DFT results

Compound  Symmetry  Case  Method  Remark  Result  experimental value
Cr$_6$InSi  Pm$\bar{3}$  neutral missing In atom, cell size N$_{atoms}$ = 32  r²SCAN  -  density of states within about 0.4 eV of the Fermi level 0.757 states/eV per atom  -
NpSi$_3$  P4/mmm  substitutional Sr on the Np site, 1 out of 8  GGA-PBEsol  doubtful  net spin moment of the cell 2.484 μB  -
2H-copper aluminum oxide  -  (10$\bar{1}$0) surface, thickness t = 7.4 Å  N12-SX  -  calculated smallest direct gap 3.743 eV  -
TiIrCoGe  I$\bar{4}$m2  neutral Ge-on-Co antisite defect, vs. pure elements, 32 atoms/cell  GGA-PBEsol  -  formation energy 2.0 eV  -
AgRhGeS$_4$  Imma  substitutional Sb on the S site (next to 1 Ag, 1 Ge and 2 Rh), 1 out of 16  r²SCAN  -  lattice constant a 7.251 Å; lattice constant b 7.363 Å; lattice constant c 10.14 Å; mean distance from the doped site to its 4 nearest neighbours 2.610 Å; change in volume per atom 2.725 %  -
lutetium oxyselenide  P6$_3$/mmc  -  r²SCAN  -  hole mass (harmonic mean over directions) 0.673 m_e  -
Nb2W3Mo2  R-3m  neutral Nb vacancy, 28-atom cell  r2SCAN-L  -  density of states within about 0.4 eV of the Fermi level 0.586 states/eV per atom  -
Sr$_3$SeTe$_2$  Immm  (001) surface, thickness t = 6.9 Å  r²SCAN  -  calculated smallest direct gap 1.493 eV  -
WMo$_2$S$_6$  Cm  -  rVV10  -  volume 19 Å³/atom  -
Cs$_2$LiFeCl$_6$  -  (110)-oriented slab, roughly 14 Å in thickness, outermost Cl sites occupied by Br  r²SCAN  -  largest spin moment on one atom 4.044 μB  -
PtSnTe  Pca2$_1$  (100) surface, thickness t = 13.0 Å  r2SCAN+SOC  -  work function 4.7 eV  -
Ca$_2$Zn$_4$AlGe$_3$  P$\bar{4}$m2  substitutional Cd on the Zn site (site 3 of 3), 1 out of 16  r2SCAN+SOC  -  density of states within about 0.4 eV of the Fermi level 0.177 states/eV per atom  -
TiI2O7  Cmc21  neutral I vacancy, 40-atom cell  HSE  -  calculated widest gap near the Fermi level 2.826 eV; calculated gap between filled and empty levels 2.826 eV; net spin moment of the cell 1 μB; largest spin moment on one atom 0.347 μB  -
InAl$_3$B$_2$P$_6$  P1  substitutional Sn on the In site, 1 out of 4  r²SCAN  -  lattice constant a 3.692 Å; lattice constant b 6.160 Å; lattice constant c 9.732 Å; mean distance from the doped site to its 4 nearest neighbours 2.476 Å; change in volume per atom 0.035 %  -
MoInO4  P21/c  (001) surface, 7.3 Å film  TASK  -  electron affinity 4.6 eV  -
Ti6Rh7Al16  Fm-3m  -  r²SCAN  -  formation energy -0.8 eV/atom  -
Sc$_5$Ag$_4$Al  P4/mmm  neutral missing Ag atom (14-fold site), vs. pure elements, 40 atoms/cell  r2SCAN+D3(BJ)  doubtful: it includes the strain energy of another functional's geometry  formation energy 1.7 eV  -
KSb$_2$Se$_4$  P$\bar{1}$  neutral Se-on-Sb antisite defect (5-fold site), cell size N$_{atoms}$ = 28  GGA-PBEsol  -  mean outward shift of the defect site's first shell of neighbours 0.024 Å; largest shift of a host atom 0.339 Å  -
CsRb$_2$Au$_3$As$_2$  C2/m  -  r2SCAN0  -  calculated band gap 2.5 eV  -
dititanium carbide  Fd$\bar{3}$m  substitutional La on the Ti site, 1 out of 32  r²SCAN  -  substitution energy 2.9 eV  -
Ta$_8$Pt  Fmmm  -  SG4  -  density of states within about 0.4 eV of the Fermi level 0.897 states/eV per atom  -
K$_2$LiAs  Cmcm  -  r²SCAN  -  calculated widest gap near the Fermi level 1.138 eV; calculated gap between filled and empty levels 1.138 eV  -
Na$_3$Pt$_{10}$Si$_5$  R32  substitutional Ag on the Pt site (site 1 of 3), 1 out of 20  GGA-PBEsol  -  substitution energy 0.5 eV  -
In$_3$AlO$_6$  P$\bar{6}$m2  -  GGA-PBEsol  -  calculated smallest direct gap 1.603 eV  -
TiTaMn4  F-43m  Cr substituting for Mn, 1 in 16  r²SCAN  doubtful: the cells may be in different spin or electronic states, so their differences needn't come from the stated change  density of states within about 0.4 eV of the Fermi level 0.823 states/eV per atom; spin polarisation near the Fermi level -0.66 %; net spin moment of the cell 16.12 μB; largest spin moment on one atom 2.540 μB  -
tungsten disulfide  R$\bar{3}$m  -  rev-vdW-DF2  -  volume 18 Å³/atom  WS2 (R3m): volume 17.74 Å³/atom (diffraction)
Hf$_3$S$_5$Te  P31m  neutral missing S atom (site 1 of 2), cell size N$_{atoms}$ = 27  HSE06+D3(BJ)  -  calculated widest gap near the Fermi level 1.643 eV; calculated gap between filled and empty levels 0.000 eV  -
Ta$_4$W$_3$Mo  Pmmm  substitutional Hf on the Ta site (next to 4 Mo and 4 W), 1 out of 16  GGA-PBEsol  -  density of states within about 0.4 eV of the Fermi level 0.807 states/eV per atom  -
ThFe2Si2  I4/mmm  (100) surface, 4.0 Å film  r²SCAN  -  magnetic moment 0.5 μB/atom  -
FeSeS  P2$_1$3  (001) surface, thickness t = 13.8 Å  HSE12  -  calculated smallest direct gap 3.074 eV  -
Ag$_4$Al$_3$  R3m  (11$\bar{2}$0) surface, thickness t = 5.8 Å  GGA-PBEsol  -  work function 4.3 eV  -
RbNbCl6  R-3m  S substituting for Cl, 1 in 24  r²SCAN  -  net spin moment of the cell 1.001 μB; largest spin moment on one atom 0.498 μB  -